compound, space group, system, functional, result, experiment
A15 V3Au, Pm-3n, -, PET-OMAD-S (machine-learned potential), volume 14 Å³ per atom, V3Au (Pm-3m): volume = 15.57 Å³/atom (diffraction)
diamond-cubic Ge, Fd-3m, -, PBE, volume 24 Å³ per atom, "volume = 22.64 Å³/atom (298 K, diffraction)"
Sr₂ZnP₂, "I4/mmm, #139", -, PET-MAD-S 1.6 (machine-learned potential), elastic constant C44 4.84 GPa; Poisson's ratio (Hill average) 0.310, -
B2 AuZn, "Pm-3m, #221", -, revPBE, volume 17 Å³ per atom, volume = 15.48 Å³/atom (diffraction)
L12 AgAu3, Pm-3m, -, SCAN, density of states within about 0.4 eV of the Fermi level 0.259 states/eV per atom, -
TiNbN, "P3m1, #156", -, PBEsol, bulk modulus 229 GPa, -
GaP, -, -, PBEsol, mean electron effective mass 0.31 electron masses, electron mass = 0.35 m_e (zincblende)
WV₂, "Fd-3m, #227", -, PBEsol, lowest optical phonon at the zone centre (negative if imaginary) 150.7 cm⁻¹; electron-phonon coupling constant λ 0.313; electrons' mean free path at 300 K 8.586 nm, -
B2 MgAg, "Pm-3m, #221", -, r2SCAN, density of states within about 0.4 eV of the Fermi level 0.268 states/eV per atom, -
TiSiC₂, "R3m, #160", -, MACE-MPA-0 (machine-learned potential), formation energy -0.1 eV per atom, -
cristobalite-type BPO4, I-4, +3% biaxial strain in the (100) plane, PET-OMAD-S+D3(BJ) (machine-learned potential), mean lattice thermal conductivity at 300 K 40.51 W/(m K); lattice thermal conductivity across the c axis at 300 K 41.23 W/(m K); lattice thermal conductivity along the c axis at 300 K 39.09 W/(m K); mean lattice thermal conductivity at 300 K with a single isotope of each element 40.69 W/(m K), -
β-Li₃Sb, -, "uniaxially strained by +1% along [111], zero transverse strain", revTPSS, computed smallest direct gap 2.688 eV, "Li3Sb (Fm-3m): smallest direct gap = 3.1 eV (film, optical)"
KLiTe, "P4/nmm, #129", at p = 2 GPa, rev-vdW-DF2, computed band gap 2.8 eV, -
rock-salt NaBr, Fm-3m, -, PET-OMAD-S (machine-learned potential), shear modulus (Hill average) 12.31 GPa; Young's modulus (Hill average) 30.83 GPa; elastic constant C11 44.69 GPa; elastic constant C12 8.74 GPa; elastic constant C44 9.52 GPa; highest zone-centre vibration of the computed cell 149.9 cm⁻¹, "shear modulus = 11.71 GPa (rock salt, 300 K, Hill average of single-crystal elastic constants, ultrasonic pulse), Young's modulus = 28 GPa (cubic, 293 K, polycrystal average from single-crystal data), C11 = 39.7 GPa (NaCl type, single crystal, 298 K), C12 = 10.01 GPa (300 K), C44 = 10.15 GPa (single crystal, 298 K)"
VGeSi, "I4mm, #107", -, PBEsol, lowest optical phonon at the zone centre (negative if imaginary) 219.8 cm⁻¹; resistivity from phonons at 300 K (in the basal plane) 11.03 μΩ cm; resistivity from phonons at 300 K (along c) 14.53 μΩ cm; electron-phonon coupling constant λ 0.228; electrons' mean free path at 300 K 10.65 nm, -
Ga₂PAs, "P-4m2, #115", -, PBEsol, volume 21 Å³ per atom, -
B3 ZnO, -, uniaxial strain ε = +1.2% along [110], HSE06@PBE, computed smallest direct gap 2.424 eV, "unstrained ZnO (zinc blende, F-43m): band gap = 3.27 eV"
TaRuRhCu, P4mm, -, PBEsol, elastic constant C13 173.5 GPa; elastic constant C33 420.4 GPa; elastic constant C44 107.6 GPa; Drude plasma energy (mean over directions) 3.890 eV; Drude plasma energy (in the basal plane) 4.152 eV; Drude plasma energy (along c) 3.305 eV, -
AlWCN, P3m1, -, HSE06, computed band gap 0.0 eV, -
bcc Li, -, -, PBEsol, volume 20 Å³ per atom, "volume = 21.63 Å³/atom (293 K, diffraction)"
GaBNP, "P3m1, #156", +3.6% biaxial (0001) strain at constant perpendicular cell length, HSE06@PBE, computed smallest direct gap 1.051 eV, -
GaAs, -, at p = 2 GPa, GW (G₀W₀@PBE), computed band gap 1.5 eV, "GaAs (F-43m) at ambient pressure: band gap = 1.42 eV (298 K, direct)"
AlGaP₂, "P-4m2, #115", -, GFN1-xTB (tight binding), volume 22 Å³ per atom, -
Si₂GeSn, "P-4m2, #115", (001) plane strained biaxially by +1%, PBEsol, bulk modulus 66 GPa, -